DFT results

When Al$_{2}$In$_{3}$B$_{3}$P$_{8}$ (P222, no. 16) is calculated with DFT (r2SCAN) (remark: doubtful), the electron effective mass m* is 0.29 mₑ. When moncheite (platinum ditelluride) (-2% biaxial strain in the (0001) plane) is calculated with HSE12s, the density of states within about 0.2 eV of the Fermi energy is 0.287 states/eV per atom and the mean Fermi speed is 5.079 10⁵ m/s. When chalcopyrite CuAlS2 (I-42d) (+1% biaxial strain in the (001) plane) is calculated with DFT (r2SCAN), the harmonic mean of the directional hole effective masses is 0.891 mₑ, the elastic strain energy is 1.030 meV atom⁻¹ and the average in-plane normal stress (+ tensile, − compressive) is 0.975 GPa. As measured, unstrained CuAlS2 (I-42d) has a hole mass of 1.1 m_e (single crystal, heavy holes, topmost valence band V1, from exciton translation mass 1.0-1.3, exciton reflectivity analysis). We ran r2SCAN+D3(BJ) on Te2Se (P63mc) (-1.5% uniaxial strain along [0001]) and found that its electron effective mass m* is 0.12 mₑ. When HfAu$_{2}$BaSe$_{4}$ (I222, no. 23) is calculated with DFT (r2SCAN), the transverse wave speed c$_{T}$ in a polycrystalline solid is 1.109 km/s and the Debye temperature from elastic wave velocities is 120.7 K. We ran SevenNet-l3i5 (machine-learned potential) on IrMn$_{3}$ (P6$_{3}$/mmc, no. 194) (at 2 GPa) and found that its B$_{0}$ is 325 GPa. When Co6NiTa2Si2 (P3m1) is calculated with BEEF-vdW, the heat of formation is -0.20 eV/atom. We ran HSE06+BSE on Al4 Ba1 Ca1 O8 (Pm) (biaxially strained by -2.25% in the (100) plane, cell otherwise fixed) and found that its binding energy of the lowest Q = 0 exciton is 0.838 eV, its spectral position of the lowest-energy bright exciton is 5.477 eV, its 589 nm reflectivity is 9.466 % and its n(589 nm) is 1.889. When TaPt$_{3}$TeSe$_{7}$ (Pm, no. 6) is calculated with rVV10, the lattice constant a is 5.806 Å, the lattice constant b is 3.767 Å, the unit-cell edge length c is 12.88 Å, the mass per unit volume is 8.532 g/cm3, the nearest-neighbor distance averaged over all atoms is 2.573 Å and the angle β between the conventional lattice vectors a and c is 91.22 °. When Ga$_{2}$MgGeO$_{6}$ (R3, no. 146) (on the lattice of MgGa2SnO6) is calculated with hybrid DFT (HSE06), the absorption edge at α = 10 μm⁻¹ is 5.103 eV, the 589 nm reflectivity is 9.739 %, the n(589 nm) is 1.907, the k (589 nm) is 0.000, the n(193 nm) is 2.163 and the k (193 nm) is 0.319. When C$_{10}$H$_{8}$Br$_{2}$F$_{2}$N$_{2}$Pt (P-1, no. 2) (at 0.5 GPa) is calculated with HSEsol, the computed energy gap is 3.33 eV. When BeMg2Zn2SeTe4 (Cm) is calculated with DFT (PBEsol), the harmonic mean of the directional hole effective masses is 0.339 mₑ. When Ta$_{2}$O$_{5}$ (tantalum pentoxide) (C2/m, no. 12) (-2.25% biaxial strain in the (010) plane) is calculated with SevenNet-l3i5 (machine-learned potential), the cell volume per atom is 18.1 Å³/atom. When unstrained Ta2O5 (Pmmm) is measured, the volume is 12.73 Å³/atom (diffraction). We ran MACE-MPA-0 (machine-learned potential) on Au$_{4}$Ti (Pnma, no. 62) (+0.75% biaxial strain in the (001) plane) and found that its elastic strain energy is 1.289 meV atom⁻¹ and its average in-plane normal stress (+ tensile, − compressive) is 1.576 GPa. When LiTlO (P63mc) is calculated with MACE-MPA-0+D3(BJ) (machine-learned potential), the heat of formation is -1.26 eV/atom. We ran DFT (PBEsol) on HgCN$_{2}$ (mercury(II) cyanamide) (R-3m, no. 166) and found that its heat of formation is 0.46 eV/atom. As measured, HgCN2 (phase not stated) has a formation enthalpy of 0.715 eV/atom (298 K). We ran DFT (PBEsol) on B2PSb (P3m1) and found that its VRH shear modulus G is 104.9 GPa, its E$_{Hill}$ is 247.7 GPa, its elastic tensor component C$_{11}$ is 274.0 GPa, its elastic tensor component C$_{12}$ is 69.60 GPa, its elastic tensor component C$_{13}$ is 30.82 GPa and its elastic tensor component C$_{33}$ is 353.7 GPa. When CH5NS2 (Pc) (at 4 GPa) is calculated with HSEsol, the computed direct gap E$_{g}$,dir is 2.195 eV. We ran DFT (r2SCAN) on orthorhombic LaInO3 (Pnma) and found that its computed direct gap E$_{g}$,dir is 3.483 eV. When MnNi$_{3}$Y$_{2}$Ge$_{4}$ (P-4m2, no. 115) is calculated with MS-PBEl, the density of states within about 0.2 eV of the Fermi energy is 0.489 states/eV per atom, the electron spin polarization in an energy window around E$_{F}$ is 6.06 % and the maximum atom-resolved spin moment is 3.312 μ_B. When Hg$_{3}$CdS$_{4}$ (P-43m, no. 215) (+1.5% biaxial strain in the (110) plane) is calculated with DFT (r2SCAN), the cell volume per atom is 26.3 Å³/atom. We ran mBJ on AlIn$_{5}$P$_{6}$ (Pm, no. 6) and found that its computed direct gap E$_{g}$,dir is 1.837 eV. We ran DFT (r2SCAN) on SnRaCl$_{6}$ (R-3, no. 148) and found that its electron effective mass m* is 0.70 mₑ. When ZnAg$_{2}$Gd (C2/c, no. 15) is calculated with DFT (PBEsol), the total magnetic moment per atom is 1.78 μ_B/atom. When Ta4CrFe3 (I4/mmm) is calculated with GAM (remark: doubtful: it includes the strain energy of another functional's geometry), the heat of formation is 0.09 eV/atom. We ran DFT (PBEsol) on VW$_{5}$N$_{6}$ (P3m1, no. 156) and found that its cell volume per atom is 11.4 Å³/atom. When alpha-UH2O4 ((100) in-plane biaxial strain of +1%) is calculated with DFT (PBEsol) (remark: without LO-TO splitting), the highest phonon wavenumber at q = 0 (without LO–TO splitting) is 3254 cm^-1. When Hf2Ti2Al3 (P6/mmm) is calculated with PBEsol+DMFT, the largest paramagnetic-state d-shell local moment at long times is 0.192 μ_B, the instantaneous d-shell moment (maximum over sites) is 1.635 μ_B and the ratio of the quasiparticle effective mass to the band mass is 1.147. When Ga$_{3}$Co$_{4}$Fe (R-3m, no. 166) (-1% biaxial strain in the (0001) plane) is calculated with DFT (PBEsol), the lattice strain perpendicular to the (0001) planes is 0.728 %. We ran DFT (PBEsol) on Ni$_{2}$AuCuCo (P4mm, no. 99) (-1.6% biaxial strain in the (001) plane) and found that its lattice strain perpendicular to the (001) planes is 2.648 %. We ran r2SCAN+D3(BJ) on C$_{6}$H$_{8}$N$_{2}$O$_{2}$ (P2$_{1}$/c, no. 14) (at 3 GPa) and found that its lattice constant a is 3.650 Å, its lattice constant b is 8.643 Å, its unit-cell edge length c is 8.572 Å, its mass per unit volume is 1.746 g/cm3, its nearest-neighbor distance averaged over all atoms is 1.160 Å and its shortest C nearest-neighbour distance is 1.081 Å. Experiment gives C6H8N2O2 (P21/c) a = 3.997, b = 8.918, c = 8.925 Å (single crystal, 173 K, single-crystal X-ray diffraction, on the paper's own axes). We ran DFT (PBEsol) on Pt$_{4}$Nb$_{3}$ (I4/mmm, no. 139) and found that its heat of formation is -0.60 eV/atom.